DFT results

According to PBEsol, TiRuO3 in R3c has a mean atomic volume of 10.0 Å^3/atom.

At the PBE level, CaC2-type barium dioxide (under biaxial strain of -0.8% in the (100) plane) shows a mean atomic volume of 17.5 Å^3/atom. In experiments on unstrained BaO2 (I4/mmm), the volume is 16.52 Å³/atom (diffraction).

At the SevenNet-l3i5 (machine-learned potential) level, CrMnSi2 in P21 (+1% uniaxial strain along [010]) shows a mean atomic volume of 11.8 Å^3/atom.

According to PBE, PbCaZrSnO6 in F-43m has a mean atomic volume of 14.1 Å^3/atom.